Simulation summary

crystal & symmetry & case & measured & theory & result \\
\hline
Cs2InP & Amm2 & - & - & HSE06 & lattice parameter along the a axis 4.212 angstrom; b-axis lattice constant 5.759 angstrom; lattice parameter c 13.99 angstrom; density ρ 4.027 g/cc; average nearest-neighbor distance 3.181 angstrom \\
CdMgS2 & Pmn21 & -2.4% strain applied along the [001] axis & - & r2SCAN & lattice parameter along the a axis 4.122 angstrom; b-axis lattice constant 8.235 angstrom; lattice parameter c 5.626 angstrom; density ρ 3.492 g/cc; average nearest-neighbor distance 2.468 angstrom; shortest bond length from S to its first coordination sphere 2.442 angstrom \\
Ge7S5SeTe & R3m & - & - & PBEsol & lattice parameter along the a axis 3.848 angstrom; lattice parameter c 67.49 angstrom; density ρ 5.038 g/cc; average nearest-neighbor distance 2.616 angstrom \\
NbNi3 & Pm-3m & - & - & r2SCAN & lattice parameter along the a axis 3.651 angstrom; density ρ 9.179 g/cc; average nearest-neighbor distance 2.582 angstrom \\
PtAgCu2 & Cmmm & - & - & r2SCAN & lattice parameter along the a axis 5.666 angstrom; b-axis lattice constant 6.872 angstrom; lattice parameter c 2.833 angstrom; density ρ 12.95 g/cc; average nearest-neighbor distance 2.639 angstrom \\
NbTi3C4 & Pmmm & - & - & r2SCAN & lattice parameter along the a axis 3.094 angstrom; b-axis lattice constant 4.365 angstrom; lattice parameter c 6.179 angstrom; density ρ 5.662 g/cc; average nearest-neighbor distance 2.172 angstrom \\
RhPt5 & C2/m & +2.4% strain applied along the [100] axis & - & r2SCAN & lattice parameter along the a axis 12.37 angstrom; b-axis lattice constant 2.745 angstrom; lattice parameter c 5.501 angstrom; density ρ 19.74 g/cc; average nearest-neighbor distance 2.731 angstrom; shortest bond length from Pt to its first coordination sphere 2.724 angstrom \\
magnesium metavanadate & C2/m & - & a = 9.28, b = 3.501, c = 6.731 Å (powder, X-ray diffraction, on the paper's own axes) & HSE06 & lattice parameter along the a axis 9.934 angstrom; b-axis lattice constant 3.494 angstrom; lattice parameter c 6.938 angstrom; density ρ 3.098 g/cc; average nearest-neighbor distance 1.722 angstrom; angle β between the conventional lattice vectors a and c 98.55 degrees \\
barium disulfide & I4/mcm & - & BaS2 (YbS2 type, C2/c): density 3.84 g/cm³ (single crystal, X-ray density, X-ray diffraction) & r2SCAN & lattice parameter along the a axis 6.363 angstrom; lattice parameter c 8.207 angstrom; density ρ 4.027 g/cc; average nearest-neighbor distance 2.494 angstrom; shortest bond length from S to its first coordination sphere 2.105 angstrom; maximum first-shell bond length around sulfur 2.105 angstrom \\
chalcopyrite beryllium silicon nitride & - & - & BeSiN2 (wurtzite, P63mc): density 3.24 g/cm³ (X-ray density) & r2SCAN & lattice parameter along the a axis 4.050 angstrom; lattice parameter c 8.116 angstrom; density ρ 3.248 g/cc; average nearest-neighbor distance 1.748 angstrom \\
B2 CoAl & Pm-3m & - & a = 2.857 Å (CsCl type), density 6.14 g/cm³ (B2, from lattice parameters) & r2SCAN & lattice parameter along the a axis 2.823 angstrom; density ρ 6.340 g/cc; average nearest-neighbor distance 2.445 angstrom; average distance between Al and its 8 nearest neighbours 2.445 angstrom \\
Cs2AgAuTiS4 & C222 & - & - & r2SCAN & lattice parameter along the a axis 5.942 angstrom; b-axis lattice constant 13.90 angstrom; lattice parameter c 6.075 angstrom; density ρ 4.941 g/cc; average nearest-neighbor distance 2.623 angstrom; shortest bond length from Ag to its first coordination sphere 2.565 angstrom \\